{"compound": "Li4Ti3Cr5O16", "space_group": "Cm", "method": "PBE+U", "enthalpy of formation [eV/atom]": -2.71}
{"compound": "AgCu3Ni2Sn2", "space_group": "Amm2", "system": "+3% biaxial strain in the (010) plane", "method": "DFT-r2SCAN", "D(E) averaged from about 0.2 eV below to about 0.2 eV above EF [states/eV per atom]": 0.448}
{"compound": "Pb2CaMoO6", "space_group": "Fm-3m", "method": "DFT (LDA)", "enthalpy of formation [eV/atom]": -2.22}
{"compound": "CoRh", "space_group": "P3m1", "method": "MACE-MPA-0 (machine-learned potential)", "cell volume per atom [Å³ per atom]": 12.9}
{"compound": "lanthanum scandium oxide", "space_group": "P3m1", "system": "at 1.5 GPa", "method": "WC", "calculated Eg (direct) [eV]": 3.806, "measured": "LaScO3 (Pnma) at ambient pressure: band gap 6.0 eV (onset of optical conductivity)"}
{"compound": "YLaCo2Si2", "space_group": "P4mm", "system": "at 6 GPa", "method": "PET-OMat-S (machine-learned potential)", "cell volume per atom [Å³ per atom]": 17.3}
{"compound": "cubic sodium niobium oxide", "method": "BLYP", "remark": "doubtful", "harmonic average of the effective mass of holes over crystal directions [m0]": 1.652}
{"compound": "magnesium tin nitride", "space_group": "R3m", "system": "+3% biaxial strain in the (11-20) plane", "method": "DFT-PBEsol", "lowest optical phonon frequency at Γ (imaginary shown as negative) [cm⁻¹]": 118.5}
{"compound": "PtCu4", "space_group": "Immm", "method": "MACE-MPA-0 (machine-learned potential)", "enthalpy of formation [eV/atom]": -0.08}
{"compound": "rhombohedral yttrium oxide fluoride", "system": "+1.2% biaxial strain in the (0001) plane", "method": "DFT-PBEsol", "cell parameter a [Å]": 3.806, "unit-cell parameter c [Å]": 18.53, "ρ [g/cm3]": 5.311, "mean distance to the closest neighbouring atom [Å]": 2.284, "shortest F–neighbor distance in the first coordination shell [Å]": 2.388, "longest F–neighbour distance in the first coordination sphere [Å]": 2.693, "measured": "unstrained YOF (rhombohedral, R-3m): a = 3.826, c = 18.97 Å (hexagonal axes), density 5.23 g/cm³ (powder, X-ray density, X-ray diffraction)"}
{"compound": "HfNbO4", "space_group": "R-3m", "method": "DFT-r2SCAN", "remark": "doubtful: it includes the strain energy of another functional's geometry", "enthalpy of formation [eV/atom]": -3.12}
{"compound": "TiMo2VTe8", "space_group": "Pm", "method": "vdW-DF-cx", "D(E) averaged from about 0.4 eV below to about 0.4 eV above EF [states/eV per atom]": 0.515}
{"compound": "alpha-CTa2", "space_group": "P-3m1", "method": "DFT-PBEsol", "ρ [g/cm3]": 15.19, "mean distance to the closest neighbouring atom [Å]": 2.180, "cell parameter a [Å]": 3.097, "unit-cell parameter c [Å]": 4.923, "average distance from the Ta site to its 3 nearest neighbors [Å]": 2.180, "measured": "density 15.1 g/cm³ (298 K), a = 3.104, c = 4.941 Å (Mo2C type, pseudohexagonal)"}
{"compound": "Sc2GaN3", "space_group": "P-3m1", "method": "HSEsol", "calculated electronic band gap [eV]": 1.85}
{"compound": "chalcopyrite lithium aluminum ditelluride", "method": "DFT-PBE", "remark": "without LO-TO splitting", "ω_max(Γ) [cm⁻¹]": 329}
{"compound": "ordered SnS0.25Se0.25Te0.5", "space_group": "Pm", "system": "on the lattice of Pb4SSeTe2", "method": "DFT-r2SCAN", "mean distance to the closest neighbouring atom [Å]": 2.785, "avg. 1NN shell distance (Sn site) [Å]": 3.155}
{"compound": "BiLuAl2O6", "space_group": "I-42m", "system": "at 4 GPa", "method": "DFT-PBEsol", "cell volume per atom [Å³ per atom]": 10.1}
{"compound": "K3Sb", "space_group": "Fm-3m", "system": "at 2 GPa", "method": "PET-OMat-S+D3(BJ) (machine-learned potential)", "cell volume per atom [Å³ per atom]": 32.8, "measured": "K3Sb (P63/mmc) at ambient pressure: volume 42.02 Å³/atom (diffraction)"}
{"compound": "PbB2GeO6", "space_group": "R-3", "method": "CHGNet 0.3.0 (machine-learned potential)", "cell volume per atom [Å³ per atom]": 11.5}
{"compound": "AgInCuSn", "space_group": "Pm", "system": "at 1.5 GPa", "method": "DFT-PBEsol", "cell volume per atom [Å³ per atom]": 19.2}
{"compound": "ordered Hg0.5Zn0.5S0.5Se0.5", "space_group": "P3m1", "method": "Stillinger-Weber (force field)", "lowest optical phonon frequency at Γ (imaginary shown as negative) [cm⁻¹]": 68.90}
{"compound": "WTi3Si2Ge2", "space_group": "Pm", "system": "-2.4% biaxial strain in the (001) plane", "method": "DFT-r2SCAN", "longest Ti–neighbour distance in the first coordination sphere [Å]": 2.982, "strain along the (001) plane normal [%]": 1.802}
{"compound": "Nb4CoSi", "space_group": "P4/mcc", "method": "DFT-PBE", "cell parameter a [Å]": 6.218, "unit-cell parameter c [Å]": 5.023}
{"compound": "InBAs2", "space_group": "R3m", "method": "rSCAN", "remark": "doubtful: it includes the strain energy of another functional's geometry", "enthalpy of formation [eV/atom]": 0.17}
{"compound": "Hf3Si3N8", "space_group": "P-6", "method": "DFT-PBE", "harmonic average of the effective mass of holes over crystal directions [m0]": 2.957, "G_VRH [GPa]": 43.98, "aggregate Young's modulus Y (VRH) [GPa]": 120.8, "elastic tensor component C11 [GPa]": 222.7, "elastic tensor component C12 [GPa]": 151.3}
{"compound": "EuPbTi2O6", "space_group": "P4/mmm", "method": "DFT-PBEsol", "ρ [g/cm3]": 7.712, "mean distance to the closest neighbouring atom [Å]": 2.102, "cell parameter a [Å]": 3.898, "unit-cell parameter c [Å]": 7.806, "average distance from the Pb site to its 12 nearest neighbors [Å]": 2.798}
{"compound": "ordered Sn0.5Ge0.5O2", "space_group": "Cmmm", "system": "+0.75% uniaxial strain along [010]", "method": "DFT-PBE", "remark": "doubtful", "low-frequency dielectric constant": 15.0}
{"compound": "ZrSnS4", "space_group": "P-3m1", "method": "PBE+D3(BJ)", "ρ [g/cm3]": 4.223, "mean distance to the closest neighbouring atom [Å]": 2.569, "cell parameter a [Å]": 3.652, "unit-cell parameter c [Å]": 11.51, "average distance from the Zr site to its 6 nearest neighbors [Å]": 2.561}
{"compound": "Ag2CuGe", "space_group": "P3m1", "system": "at 5 GPa", "method": "DFT (LDA)", "remark": "doubtful", "mean magnitude of the group velocity on the Fermi surface [10⁵ m/s]": 9.100}
{"compound": "epsilon-iron monosilicide", "system": "+1.6% biaxial strain in the (001) plane, other dimensions held", "method": "DFT-PBEsol", "remark": "doubtful: the gap is so narrow that the bands may be crossed or inverted", "calculated electronic band gap [eV]": 0.11, "measured": "unstrained FeSi (B20 cubic chiral, P213): band gap 0.06 eV (single crystal, electrical resistivity)"}
{"compound": "MnCoP", "space_group": "P-62m", "method": "SevenNet-l3i5 (machine-learned potential)", "remark": "without LO-TO splitting", "ω_max(Γ) [cm⁻¹]": 393}
{"compound": "Ga2S2Te", "space_group": "I4_1md", "system": "+0.8% biaxial strain in the (001) plane", "method": "DFT (LDA)", "remark": "doubtful", "harmonic average of the effective mass of holes over crystal directions [m0]": 1.660}